Calculated properties

* L12 TiZn$_3$ (Pm$\bar{3}$m, no. 221): MACE-MPA-0 (machine-learned potential) (remark: without LO-TO splitting) highest zone-center phonon 222 cm⁻¹
* F2 O1 Sb2 Sr2 Ti2 (I4/mmm, no. 139): GGA-PBE volume 20.0 Å³ per atom
* B2 Co1 Mn1 (Amm2, no. 38): WC magnetic moment 0.42 μB per atom; vs experiment: Co0.5Mn0.5B (alloy, Pnma): saturation moment per atom 0.4245 μB (VSM)
* Bi1 Mn1 (P6$_3$/mmc, no. 194), +1.2% (0001) biaxial strain: GGA-PBEsol (remark: doubtful) energy relative to the unstrained cell 2.338 meV/atom